Simulation summary

Calculations on SrGa2P2 (P63/mmc) (using the SrAl2P2 cell parameters) with r2SCANh yield a theoretical smallest direct gap of 1.321 eV.

Calculations on AgGaSe2O8 (C2/m) (using the AgAlSe2O8 cell parameters) with r2SCAN yield a theoretical smallest direct gap of 1.798 eV.

Calculations on ordered BeS0.5Se0.5 (I-42d) (at 12 GPa) with TASK yield a theoretical smallest direct gap of 3.692 eV.

With LDA, we obtain for Sc2O2S (P-3m1) (biaxially strained by -1.5% in the (0001) plane) a theoretical smallest direct gap of 2.707 eV.

Calculations on NaMgBiO4 (I-4) (at 20 GPa) with HSE06 yield a theoretical smallest direct gap of 2.025 eV.

With r2SCANh, we obtain for ordered Cs0.5K0.25Rb0.25CaSb (I4mm) (uniaxial strain ∥ [100]: -1.5%) a theoretical smallest direct gap of 2.428 eV.

Calculations on B1 PbSe ((110)-plane biaxial strain: +2.4%, cell clamped out of plane) with HSE06 yield a theoretical smallest direct gap of 0.938 eV, an energy relative to the unstrained cell of 11.87 meV/atom and a mean in-plane stress, positive in tension of 2.553 GPa. As measured, unstrained PbSe (rocksalt, Fm-3m) has a smallest direct gap of 0.29 eV (300 K, direct).

Calculations on TiZr2S3Se3 (P3m1) with HSE06 yield a theoretical smallest direct gap of 1.027 eV.

With LDA, we obtain for CsLi2Sb (R-3m) a theoretical smallest direct gap of 0.409 eV.

With HSE06, we obtain for LiLuC2O6 (R-3) (uniaxial strain ∥ [0001]: +1.6%) a theoretical smallest direct gap of 7.093 eV.

Calculations on Cs4AuI2Cl (P2/m) with HISS yield a theoretical smallest direct gap of 4.025 eV.

With DD-r2SCANH, we obtain for Mg3BN3 (P4/mmm) (uniaxial ε_[001] = +2.4%, ε⊥ = 0) a theoretical smallest direct gap of 2.384 eV.

With optB86b-vdW, we obtain for ordered In0.25Ga0.75Se0.875S0.125 (P3m1) (biaxially strained by +0.5% in the (0001) plane) a theoretical smallest direct gap of 0.577 eV.

With rVV10, we obtain for AlAsSiSe (P3m1) (uniaxial strain ∥ [11-20]: -1%) a theoretical smallest direct gap of 1.025 eV.

With AM05, we obtain for Ca2SrZr2O7 (I4/mmm) a theoretical smallest direct gap of 3.358 eV.

Calculations on ordered Mg0.5Zn0.5O (I41/amd) (at 7.5 GPa) with PBEsol+U yield a theoretical smallest direct gap of 4.248 eV. When Mg0.5Zn0.5O (alloy, P63mc) is measured, the band gap is 4.5 eV (film).

Calculations on CuPbAsO4 (P-1) (biaxially strained by -1.5% in the (001) plane) with r2SCAN yield a theoretical smallest direct gap of 2.342 eV.

With HSE06, we obtain for Be2HgSSe2 (Cmc21) a theoretical smallest direct gap of 2.811 eV.

Calculations on NaLi2YAs2 (P-3m1) with r2SCAN0 yield a theoretical smallest direct gap of 2.905 eV.

With HSE12s, we obtain for ordered Ba2AsCl0.5Br0.5 (P2/m) (using the Sr4As2ClBr cell parameters) a theoretical smallest direct gap of 1.252 eV.

Calculations on ordered BaS0.2Se0.8 (Immm) with OFR2 yield a theoretical smallest direct gap of 2.166 eV.

Calculations on chalcopyrite-type ZnSiP2 with HSE06 yield a theoretical smallest direct gap of 2.003 eV. Experimentally, it has a smallest direct gap of 3.03 eV (80 K, thermoreflection).

With mBJ, we obtain for ScAlN2 (R-3m) a theoretical smallest direct gap of 3.408 eV.

Calculations on LiSr2NS (P4/mmm) with CAM-B3LYP yield a theoretical smallest direct gap of 4.279 eV and a median energy of the optical transitions of 9.725 eV.